First-principles data

GaAl₄P₅(11-20) surface in R3m, rhombohedral, 7.7 Å film / PBEsol+D3 / E_vac − E_VBM 5.52 eV
cubic strontium titanium oxide, neutral V_Sr, 35-atom cell / DFT-LDA (remark: doubtful: the moment doesn't fit the electron count, so bands are partly filled on this k-mesh) / calculated largest spacing between adjacent energy levels near the Fermi level 1.952 eV / calculated E_LUMO − E_HOMO 0.000 eV [lab value: undoped SrTiO3 (Pm-3m): band gap 3.2 eV (298 K)]
HfTeS₂ in P2₁/m, monoclinic, neutral V_Hf, 32-atom cell / r2SCAN+D3(BJ) / average displacement of first-nearest-neighbor atoms away from the defect site 0.080 Å / maximum host-atom displacement Δr_max 0.467 Å
InGaPSb in P3m1, trigonal, neutral Oᵢ, 36-atom cell / GGA-PBE / maximum host-atom displacement Δr_max 0.472 Å
NaCl-type strontium sulphide, Na_Sr, 1 in 16 / GGA-PBE / lattice parameter along the a axis 6.051 Å / average distance from the dopant site to its 6 nearest neighbors 3.060 Å / change in cell volume per atom -0.448 %
Hf6Ni16Ge7 in Fm-3m, In substituting for Ge (site 2 of 2), 1 in 7 / GGA-PBE / mean density of states in a window of roughly ±0.4 eV centred on E_F 0.617 states/eV per atom
TaNbAsP(010) surface in Imm2, orthorhombic, 5.1 Å film / GGA-PBE / average nearest-neighbour interatomic distance 2.519 Å / distance between the top and bottom atomic planes of the slab 3.416 Å / shortest interatomic distance 2.460 Å
rhombohedral chromium trichloride / r2SCAN+rVV10 / hole eff. mass (directional harmonic avg.) 2.768 m_0 / largest local spin magnetic moment μ_spin 2.955 μB [lab value: ordered moment 2.86 μB (single crystal, for Cr, 5.5 K, single-crystal neutron diffraction)]
In₅AlN₆ in P31m, trigonal / PBEsol+D3(BJ) (remark: doubtful: it includes the strain energy of another functional's geometry) / enthalpy of formation -0.29 eV atom⁻¹
ZrSnS₄ in P2/m, monoclinic / rSCAN (remark: doubtful: it includes the strain energy of another functional's geometry) / enthalpy of formation -1.09 eV atom⁻¹
ZrTiN₂(11-20) surface in R-3m, rhombohedral, 7.8 Å film / DFT-LDA (remark: doubtful) / mean density of states in a window of roughly ±0.2 eV centred on E_F 0.488 states/eV per atom
Pt₃NiAl₆ in P3m1, trigonal, Pd_Pt (site 2 of 3), 1 in 9 / GGA-PBE / mean density of states in a window of roughly ±0.4 eV centred on E_F 0.220 states/eV per atom
SnSiC2 in P-4m2 / DFT-LDA / V/N 12.6 Å^3/atom
rhombohedral B₁₃C₂, neutral V_B (next to 2 C), 30-atom cell, C-rich / GGA-PBE / formation energy E_f 0.70 eV
Ta₂NbC₃ in P-3m1, trigonal / revPBE / mean density of states in a window of roughly ±0.2 eV centred on E_F 0.299 states/eV per atom
BiSbTe₃ in P2/m, monoclinic, two-dimensional crystal, 2 layers / HSE06@PBE / E_vac − E_VBM 5.05 eV